Simulation summary

r²SCAN predicts that YMg₂Ag₃ (No. 123) has an electronic DOS at the Fermi energy of 0.42 per eV per atom. r²SCAN gives Y₅Co₂Ag (No. 140) a magnetic moment on the cobalt atom of 1.02 Bohr magnetons and a magnetic moment on the silver atom of 0.03 Bohr magnetons. r2SCAN + SOC gives Fr₂MgH₄ (No. 139) a valence-band spin splitting Δ_v of 0.00 meV, a valence-band spin-splitting coefficient α of 0.00 eV Å, a CB spin splitting of 0.00 meV and a k-linear conduction-band spin-splitting coefficient of 0.00 eV Å. r²SCAN predicts that RbCe2(PO4)3 (R-3c) has a per-atom electron population of the occupied Rb(4p) states of 6.0, an occupied Rb 4p band center relative to the valence band maximum of -8.37 eV, a per-atom electron population of the occupied Ce(5d) states of 1.4, an occupied Ce 5d band center relative to the valence band maximum of -3.56 eV, a per-atom electron population of the occupied Ce(4f) states of 0.8 and an occupied Ce 4f band center relative to the valence band maximum of -1.64 eV. r²SCAN predicts that CrZr₃S₆ (No. 148) has an unscreened plasma frequency of 2.16 eV, a root-mean-square Fermi velocity of 3.70 ×10⁵ m/s, a figure of merit ρ_0λ of 40.3 ×10⁻¹⁶ Ω m², a minimum unscreened plasma frequency of 0.66 eV, a largest principal plasma frequency of 2.60 eV and a resistivity × MFP along the best axis of 27.8 ×10⁻¹⁶ Ω m². r²SCAN gives BaCa₂RhIn (No. 123) a colour parameter L* of 72, a redness (a*) of 1, a CIELAB yellow-blue coordinate b* of 5 and a C*_ab of 5. r2SCAN+rVV10 gives C₁₂H₁₂FeN₁₀O₂ (No. 14) a Bader partial charge averaged over Fe sites of 1.33 e, a Bader partial charge averaged over C sites of 0.34 e, a Bader partial charge averaged over O sites of -1.23 e, a Bader partial charge averaged over N sites of -0.62 e and a Bader partial charge averaged over H sites of 0.28 e. r2SCAN+U+rVV10 gives CoSiF₆·6H₂O (No. 2) a theoretical energy gap of 4.00 eV. r²SCAN gives InS₂BrO₈ (No. 12) a DOS effective mass m_d* of the conduction band of 2.8 m₀, an effective density of states in the conduction band at 300 K of 1.2e+20 cm^-3, an energy separation to the next conduction band of 1.45 eV, a hole eff. mass of 3.7 m₀, a hole DOS mass m_dh of 6.7 m₀ and an effective valence band density of states (300 K) of 4.4e+20 cm^-3. r2SCAN+rVV10 gives Cs₃La₂PuS₆ (No. 12) an absolute local spin moment on Pu including SOC of 4.57 Bohr magnetons and a net spin moment with SOC of 4.85 μB per formula unit. HSE06 gives Na6SrI8 (Fm-3m) a theoretical E_g (direct) of 4.78 eV, a theoretical band gap with SOC of 4.41 eV and a theoretical direct gap E_g,dir with spin-orbit coupling included of 4.41 eV. r²SCAN predicts that SrPd₄As₃ (No. 123) has a wavelength at the reflectance minimum of 690 nm and a reflectance at the dip of 47 %. r²SCAN predicts that Ca₂Ni₄Ge₃P (No. 99) has an electronic DOS at the Fermi energy of 0.57 per eV per atom. HSE06 predicts that Na2MnP2O7 (P1) has a max. abs. magnetic moment per Mn atom (within atomic spheres) of 4.29 Bohr magnetons. r²SCAN gives HfMn₄Ni₁₅ (No. 123) a theoretical energy gap of 0.00 eV. HSE06 predicts that HfS (hafnium monosulfide) (No. 109) has a theoretical energy gap of 0.32 eV. HSE06 gives PbMnInCl₅ (No. 15) a max. abs. magnetic moment per Mn atom (within atomic spheres) of 4.35 Bohr magnetons. HSE06 predicts that C10H7F3O3 (P-1) has a theoretical energy gap of 3.77 eV. HSE06 gives HfTiFe4 (F-43m) a theoretical energy gap of 0.00 eV. r²SCAN gives MgIn₅ (No. 187) an average volume per atom of 25.5 Å³/atom. r2SCAN+rVV10 shifted to the HSE06 gap predicts that Cs3Nd2ScTe6 (C2/m) has a refractive index in the long-wavelength limit of 2.53, an electronic part of the relative permittivity (ε_el) of 6.40, a RI at 589 nm of 2.93, a long-wavelength Δn of 0.151, a double refraction for 589 nm light of 0.335 and a lowest photon energy with direct absorption coefficient α_dir ≥ 1 μm⁻¹ of 2.50 eV. r²SCAN gives BaAuZnSn₂ (No. 119) an average volume of barium atoms by Bader partitioning of 27.8 Å³, an average volume of gold atoms by Bader partitioning of 28.0 Å³, an average volume of zinc atoms by Bader partitioning of 19.4 Å³ and an average volume of tin atoms by Bader partitioning of 28.1 Å³. HSE06 gives C (carbon) (No. 194) a theoretical energy gap of 0.00 eV. Experimentally, C (diamond, Fd-3m) has a band gap of 5.47 eV. r²SCAN gives LiSrYS₃ (No. 12) an enthalpy of formation of -2.24 eV per atom. r2SCAN+rVV10 gives CsZnAsTe₃ (No. 11) a theoretical direct gap E_g,dir with spin-orbit coupling included of 1.21 eV. r2SCAN+U predicts that Sr₂MnSbO₆ (No. 87) has a Mn–O nearest-neighbor distance of 1.93 angstrom, a Sb–O nearest-neighbor distance of 1.96 angstrom and a Sr–O nearest-neighbor distance of 2.62 angstrom. r²SCAN predicts that CaFe₆As₄ (No. 187) has an enthalpy of formation of -0.21 eV per atom. HSE06 gives Y₂S₃ (yttrium sulfide) (No. 15) a theoretical E_g (direct) of 2.71 eV and a theoretical band gap with SOC of 2.66 eV. In experiments on Y2S3 (monoclinic, P21/m), the band gap is 2.58 eV. r²SCAN predicts that Y₅Co₂ (No. 15) has a slope of ln(magnetic moment) vs. ln(volume) of 4.37 and a bulk modulus −V(∂P/∂V) of 46.8 GPa. r2SCAN+rVV10 predicts that Ag₂CuSbTe₄ (No. 121) has a Bader partial charge averaged over Ag sites of 0.10 e, a Bader partial charge averaged over Cu sites of 0.22 e, a Bader partial charge averaged over Sb sites of 0.54 e and a Bader partial charge averaged over Te sites of -0.24 e. r²SCAN predicts that CaLa₄Y (No. 123) has an unscreened plasma frequency of 2.52 eV, a root-mean-square Fermi velocity of 2.92 ×10⁵ m/s, a figure of merit ρ_0λ of 24.1 ×10⁻¹⁶ Ω m², a minimum unscreened plasma frequency of 1.18 eV, a largest principal plasma frequency of 2.97 eV and a resistivity × MFP along the best axis of 17.5 ×10⁻¹⁶ Ω m². r2SCAN+rVV10 gives YScAsTe (R3m) a ρ × λ (worst axis) of 71.7 ×10⁻¹⁶ Ω m².